Nb36RhSi23 [Pmm2, #25]
functional: DFT (r2SCAN)
formation energy: -0.7 eV per atom

ScReAl [Cmcm]
functional: DFT (r2SCAN)
average volume per atom: 17 Å^3/atom

Ta9VO25 [I-4], Sn on V's site
functional: the study of a defect (r2SCAN, against HSE06's band edges)
energy of formation of the defect with the Fermi energy at the gap centre, in the growth limit that favours it: 1.58 eV

olivine lithium cobalt arsenate
functional: r2SCAN+rVV10
total magnetic moment per atom: 0.0 μB/atom

Ta2MoN2 [I4/mmm, #139]
functional: DFT (r2SCAN)
rigidity modulus: 177 GPa
modulus of elasticity in tension: 451 GPa

TiAs2 [Pnnm], (100) surface
functional: DFT (r2SCAN)
surface energy γ: 0.9 J m-2

Cu5Nb24S40 [Cm, #8]
functional: DFT (r2SCAN)
average volume per atom: 18 Å^3/atom

KYSiS4 [P21, #4]
functional: DFT (r2SCAN)
average volume per atom: 25 Å^3/atom

TiPt8 [I4/mmm], (110) surface, slab: large
functional: RPBE
DFT-RPBE adsorption energy E_ads of S: -1.63 eV

(30-31)-oriented NiRh3 surface [P63/mmc, #194]
functional: DFT (r2SCAN)
surface energy γ: 2.3 J m-2

Sr3W2O9 [C2/c, #15]
functional: DFT (r2SCAN)
formation energy: -2.9 eV per atom

TiCo [Pm-3m], no spin
functional: r2SCAN+rVV10
formation energy: -0.3 eV per atom
expt.: TiCo (Pm-3m): formation enthalpy = -82.6 kJ/mol (298 K, direct synthesis calorimetry)

CoGa2 [P4/mmm, #123]
functional: DFT (r2SCAN)
rigidity modulus: 72 GPa
modulus of elasticity in tension: 184 GPa

Hf4Rh5Ir [Cmmm, #65]
functional: DFT (r2SCAN)
volumetric mass density: 14.21 g/cc
energy above the lowest-energy combination of other phases: 108 meV atom⁻¹
E_coh per atom: 6.84 eV per atom
density of states at the Fermi energy: 0.66 per eV per atom

palladium thiophosphate (Pd3P2S8) [P-3m1, #164]
functional: the study of doping limits (r2SCAN+rVV10, against HSE06's band edges)
n-type dopability limit below the conduction-band minimum (CBM): 0.22 eV

Mg6PdIn3 [P21/m]
functional: r2SCAN+rVV10
total magnetic moment per atom: 0.0 μB/atom

Ti2CdN [P63/mmc, #194]
functional: DFT (r2SCAN)
surface energy for the energetically favored orientation and termination: 0.81 J m-2
WF of the most easily formed facet in its most stable termination: 4.57 eV

ilmenite-type LN
functional: DFT (r2SCAN)
calculated Eg (direct): 4.42 eV
expt.: LiNbO3 (R3c): smallest direct gap = 4.0 eV (single crystal, 298 K, direct transition)

Sc10Sb3Te3 [P21/m, #11]
functional: r2SCAN+rVV10, for its lowest face
specific surface energy: 1.01 J m-2
WF: 3.63 eV

rock-salt zinc(II) oxide [Fm-3m, #225]
functional: DFT (r2SCAN)
clamped-ion dielectric permittivity ε(∞): 4.76
lowest zone-centre optical mode frequency: 240 cm⁻¹
highest Γ-point phonon frequency including LO–TO splitting: 544 cm⁻¹
expt.: ZnO (P63mc): electronic permittivity = 3.7

Sr2LuNbO6 double perovskite
functional: DFT (r2SCAN)
bulk modulus K: 154 GPa

CuBe2GaTe4 [I-4, #82]
functional: the study of doping limits (r2SCAN+rVV10, against HSE06's band edges)
p-type Fermi-level pinning energy above the valence-band maximum: 0.02 eV
n-type dopability limit below the conduction-band minimum (CBM): 0.63 eV
max(n-type doping limit below CBM, p-type doping limit above VBM): 0.63 eV

(001)-oriented TaS5 surface [P21/m, #11]
functional: r2SCAN+rVV10
electron work function: 4.9 eV

(103)-oriented MoSi2-type Hf2Cu surface [I4/mmm, #139]
functional: DFT (r2SCAN)
electron work function: 4.1 eV

aurous oxide (Au2O) [Pn-3m, #224], no spin
functional: hybrid DFT (HSE06)
calculated energy band gap: 1.1 eV

(010)-oriented CoIn2 surface [Fddd, #70]
functional: r2SCAN+rVV10
electron work function: 4.2 eV

ZrTaC [C2/m, #12]
functional: DFT (r2SCAN)
formation energy: -0.7 eV per atom

CoIrSb4C6O6F26 [P1]
functional: r2SCAN+rVV10
calculated energy band gap: 2.3 eV

(201)-oriented Bi5S7 surface [C2/m, #12]
functional: r2SCAN+rVV10
electron work function: 4.0 eV

Mg2Ga2O5 [Ima2, #46]
functional: G₀W₀@r2SCAN
calculated Eg^G₀W₀: 4.68 eV

sulvanite-type copper tantalum telluride
functional: DFT (r2SCAN)
volumetric mass density: 6.91 g/cc
energy above the lowest-energy combination of other phases: -91 meV atom⁻¹
E_coh per atom: 3.92 eV per atom

(110)-oriented BaCu3Si2 surface [Cmcm, #63]
functional: DFT (r2SCAN)
electron work function: 2.8 eV